Computed values

Within r2SCAN+rVV10, MgVO$_3$ (R$\bar{3}$, #148) is found to have a volume of 10 Å³ per atom. As measured, MgVO3 (Cmmm) has a volume of 13.88 Å³/atom (diffraction). Within r2SCAN+U, Cu$_3$CoO$_6$ (R$\bar{3}$, #148) is found to have a volume of 10 Å³ per atom. KSmO$_2$ (R$\bar{3}$m, #166) was studied in HSE06 (remark: 4f levels left out), where its theoretical least direct gap equals 5.43 eV. Within r2SCAN+rVV10, CdFeTe$_2$ (Pmc2$_1$, #26) is found to have a volume of 31 Å³ per atom.